{"compound": "GeSn2ZnO4", "space_group": "No. 129", "method": "r²SCAN+rVV10", "calculated band gap [eV]": 0.92}
{"compound": "Si5CGe4", "space_group": "No. 44", "method": "MACE-MPA-0 (machine-learned potential)", "Debye temperature (elastic) [K]": 374.9}
{"compound": "barium calcium titanium oxide Ba2CaTi3O9", "space_group": "No. 123", "method": "MACE-MPA-0 (machine-learned potential)", "V/N [A^3/atom]": 12.7}
{"compound": "AgCu5I6", "space_group": "Pm", "method": "HSE06+D3(BJ)", "calculated lowest direct bandgap [eV]": 2.505}
{"compound": "moissanite-6H (SiC)", "system": "started as P63mc", "method": "PBEsol", "total-energy difference E − E_R3m [meV per atom]": -0.37}
{"compound": "AgLaSTe", "space_group": "No. 14", "system": "-1.6% biaxial strain in the (010) plane", "method": "LDA", "V/N [A^3/atom]": 23.6}
{"compound": "stishovite (SiO2)", "system": "-2.4% uniaxial strain along [110]", "experiment": "unstrained SiO2 (P42/mnm): volume 7.75 Å³/atom (diffraction)", "method": "MACE-MPA-0 (machine-learned potential)", "V/N [A^3/atom]": 8.0}
{"compound": "T-CuLa2O4", "space_group": "No. 139", "system": "+3.6% biaxial strain in the (110) plane", "experiment": "unstrained CuLa2O4 (Cmce): volume 13.63 Å³/atom (diffraction)", "method": "PET-MAD-S 1.6 (machine-learned potential)", "V/N [A^3/atom]": 13.9}